DFT results

Calculations on a (0001)-oriented surface of AlGeO₂ (R3̄m) with DFT (r2SCAN) yield a work function of 4.49 eV.
Calculations on TiSn₂O₆ (P4₂/mnm) with derived from HSE06, and from the study of doping limits (r²SCAN, against HSE06's band edges) yield a span between the two doping limits of 3.05 eV.
Calculations on AgZnInTe₃ (I4̄2d) with G0W0@r²SCAN (with r²SCAN's spin-orbit coupling added) yield a calculated least direct gap by G0W0 with spin-orbit coupling of 1.12 eV and a calculated excess of the least direct gap over the band gap by G0W0 with spin-orbit coupling of 0.00 eV.
With DFT (r2SCAN), we obtain for LaZn₂Al₂ (I4/mmm) a volume of 19.7 Å³/atom. In experiments on it, the volume is 20.29 Å³/atom (diffraction).